Computed values

antiperovskite Ca3SnO in Pm-3m, +0.75% uniaxial strain along [111] by HSE06 → lattice parameter along the a axis 4.841 Å, ρ$_{calc}$ 3.732 g/cc, mean nearest-neighbour distance 2.619 Å, shortest Sn nearest-neighbour distance 3.413 Å, longest Sn bond length in the first coordination shell 3.433 Å, average Poisson strain -0.109 % [observed: unstrained Ca3SnO (Pm-3m): a = 4.834 Å (diffraction)]
Cs$_{3}$Se$_{4}$Ta in I$\bar{4}$2m, #121 by HSE06 → lattice parameter along the a axis 7.631 Å, unit cell dimension c 14.11 Å, ρ$_{calc}$ 3.621 g/cc, mean nearest-neighbour distance 2.842 Å, shortest Ta nearest-neighbour distance 2.396 Å, longest Ta bond length in the first coordination shell 2.396 Å